Calculated properties

crystal; space group; case; theory; remark; result; observed
CsRbCl2; P4/mmm; -; PBEsol; without LO-TO splitting; highest Γ-point phonon frequency 151 cm^-1; -
Heusler ScCu2In; Fm-3m; -; AM05; -; "N(E) within ~0.2 eV of EF 0.368 states/eV per atom; average Fermi velocity 5.926 10⁵ m/s"; -
VNi2Si3; P-4m2; -; LDA; -; V/N 12.9 Å³ per atom; -
PbCdSe2; R3m; -; LDA; -; computed band gap 0.86 eV; -
Cu3AsTe2Se2; C2; +1% uniaxial strain parallel to [001]; r2SCAN; -; V/N 23.9 Å³ per atom; -
stannite Cu2ZnGeSe4; I-42m; -; HSE06; -; computed smallest valence-to-conduction band gap at the same k-point 0.908 eV; Cu2ZnGeSe4 (I-4): band gap 1.38 eV (powder, diffuse reflectance)
ZnS; P6222; -; SCAN+rVV10; -; E_f -0.80 eV atom⁻¹; ZnS (F-43m): formation enthalpy -206.1 kJ/mol
Na2PtS2; Immm; -; PBEsol; -; E_f -0.87 eV atom⁻¹; -
Mg2NiAu; Fm-3m; -; r2SCAN; -; "lowest zone-centre optic mode frequency (negative when imaginary) 99.13 cm^-1; EPC constant λ 0.290; electron mean free path λ (300 K) 16.58 nm"; -
Ge3Si6C; Cm; -1.5% uniaxial strain along [001]; r2SCAN; -; "longest center-to-vertex distance in the C coordination polyhedron 2.168 Å; mean strain normal to the load axis 0.260 %"; -
ZrCu2Si2; I4/mmm; -; r2SCAN; -; "calculated density 6.399 g cm⁻³; average distance from each atom to its closest neighbor 2.424 Å; lattice constant a 3.745 Å; lattice parameter c 10.16 Å; average distance from the Cu site to its 4 nearest neighbors 2.337 Å"; -
YZrZn4; F-43m; -; HSE06; -; E_f -0.26 eV atom⁻¹; -